Compound & Space group & System & Method & Remark & Result & experiment \\
\hline
Au$_3$BiTe$_4$ & C2/m & - & DFT-HSE06 & - & volume 27.7 Å³ per atom & - \\
2H-BaNiO3 & P63/mmc & - & DFT-r2SCAN & - & lowest optical phonon at the zone centre (negative if imaginary) 31.79 cm⁻¹ & - \\
Pd$_5$SnSe$_2$ & I4/mmm & (001) in-plane biaxial strain of +1.5% & rVV10 & - & lowest optical phonon at the zone centre (negative if imaginary) 61.44 cm⁻¹ & - \\
VGeO$_4$ & I$\bar{4}$ & -3% [001] uniaxial strain, lateral dimensions fixed & DFT-HSE06 & - & magnetic moment 0.17 μB per atom & - \\
3R-MoSe$_2$ & - & +1.5% [11$\bar{2}$0] uniaxial strain, lateral dimensions fixed & MGGAC & - & theoretical band gap 0.91 eV & MoSe2 (R3m): optical gap 1.54 eV (nanostructure, 1 layer, photoluminescence) \\
CsCl-type CoSi & - & (001) in-plane biaxial strain of -1.5% & DFT-r2SCAN & doubtful & strain normal to the (001) plane 1.788 % & - \\
LiZnPtSn & F-43m & - & DFT (LDA) & - & lowest optical phonon at the zone centre (negative if imaginary) 123.2 cm⁻¹ & - \\
AuZn5 & P-62m & -1% biaxial strain in the (0001) plane & DFT-r2SCAN & without LO-TO splitting & highest zone-center phonon 203 cm⁻¹ & - \\
BeTe & P4$_2$/mnm & - & DFT-PBEsol & - & onset of strong absorption (10 per μm) 3.579 eV; reflectance at 589 nm 25.38 %; refractive index at 589 nm 3.030; extinction coefficient at 589 nm 0.001; refractive index at 193 nm 1.511; extinction coefficient at 193 nm 2.705 & BeTe (F-43m): refractive index 2.65 (at 589 nm) \\
1T-VSe$_2$ & - & +1.6% (0001) biaxial strain, out-of-plane dimension fixed & DFT-PBEsol & - & magnetic moment 0.28 μB per atom & - \\
MgZrN$_2$ & Pnma & - & r2SCAN+rVV10 & - & theoretical band gap 1.77 eV & - \\
CaRh$_4$P$_3$ & P4/mmm & - & DFT-PBEsol & - & density of states within about 0.2 eV of the Fermi level 0.346 states/eV per atom; shear modulus (Hill average) 91.52 GPa; Young's modulus (Hill average) 234.3 GPa; elastic constant C11 297.1 GPa; elastic constant C12 153.5 GPa; elastic constant C13 102.6 GPa & - \\
CaInAlGe$_2$ & P3m1 & constrained to the SrInAlGe$_2$ lattice & DFT-HSE06 & - & theoretical band gap 0.00 eV & - \\
GaBNAs & P$\bar{6}$m2 & -3% (0001) biaxial strain, out-of-plane dimension fixed & r2SCAN+D3(BJ) & - & energy relative to the unstrained cell 54.88 meV/atom; mean in-plane stress, positive in tension -19.51 GPa & - \\
Mg$_2$Cd$_2$Hg$_2$TeS$_5$ & C2 & uniaxial strain ε = -3% along [010] & MACE-MPA-0 (machine-learned potential) & - & volume 27.1 Å³ per atom & - \\
Li$_4$AuCl$_3$ & Pm$\bar{3}$m & - & DFT-HSE06 & - & formation energy -1.42 eV per atom & - \\
Li2Cu & P4/mmm & on the lattice of Ag2Cu & optB86b-vdW & - & density of states within about 0.2 eV of the Fermi level 0.380 states/eV per atom & - \\
SrCaSi & F$\bar{4}$3m & - & DFT-r2SCAN & - & electron effective mass 0.53 electron masses & - \\
Rh$_2$NiCu$_4$ & I4/mmm & - & DFT-r2SCAN & - & magnetic moment 0.21 μB per atom & - \\
LaHfAu$_2$Ga$_2$ & P$\bar{6}$m2 & - & PET-OMat-S (machine-learned potential) & - & elastic constant C44 36.45 GPa; Poisson's ratio (Hill average) 0.299; longitudinal speed of sound in a polycrystal 3.695 km/s; transverse speed of sound in a polycrystal 1.978 km/s; elastic Debye temperature 237.7 K & - \\
MgZrIrIn & F-43m & - & DFT (LDA) & - & theoretical band gap 0.77 eV & - \\
ordered ZrTe$_{0.5}$Se$_{0.5}$ & Imma & - & DFT-HSE06 & - & density of states within about 0.4 eV of the Fermi level 0.497 states/eV per atom; highest zone-centre vibration of the computed cell 222.5 cm⁻¹; energy of mixing from ZrSe and ZrTe in the P4/nmm structure 15.60 meV/atom & - \\
MgCdZn3Te5 & R3m & - & DFT-HSE06 & - & theoretical smallest direct gap 2.004 eV & - \\
ordered Mg$_{0.5}$Zn$_{0.5}$O & P$\bar{6}$m2 & under 3 GPa & DFT-PBEsol & - & lowest optical phonon at the zone centre (negative if imaginary) 198.8 cm⁻¹; mean lattice thermal conductivity at 300 K 31.53 W/(m K); lattice thermal conductivity across the c axis at 300 K 25.25 W/(m K); lattice thermal conductivity along the c axis at 300 K 44.09 W/(m K); mean lattice thermal conductivity at 300 K with a single isotope of each element 32.98 W/(m K) & - \\
Mg$_2$ZnCd$_3$Se$_4$Te$_2$ & P1 & - & DFT-PBEsol & doubtful & hole mass (harmonic mean over directions) 0.259 m_e & - \\
BaCu$_2$O$_2$ & I4$_1$/amd & - & DFT-PBEsol & - & lowest optical phonon at the zone centre (negative if imaginary) 46.03 cm⁻¹ & - \\
A15 Cr$_3$Si & - & - & r2SCAN-L & - & density of states within about 0.2 eV of the Fermi level 0.694 states/eV per atom & - \\
Hf2GaC & P63/mmc & - & DFT-PBEsol & - & lowest optical phonon at the zone centre (negative if imaginary) 52.69 cm⁻¹ & - \\
PtSSe & R$\bar{3}$m & [1$\bar{1}$00], [0001] shear strain component = +1.8% & HSE06+D3(BJ) & - & theoretical band gap 0.19 eV & - \\
BeHg$_2$Te$_3$ & Cmc2$_1$ & - & optPBE-vdW & doubtful: the gap is so narrow that the bands may be inverted & electron effective mass 0.03 electron masses & - \\
Mo$_4$GeC$_2$Sb & P$\bar{6}$m2 & - & optB88-vdW & - & formation energy -0.02 eV per atom & - \\
RuB & Immm & - & DFT-r2SCAN & - & volume 10.3 Å³ per atom & - \\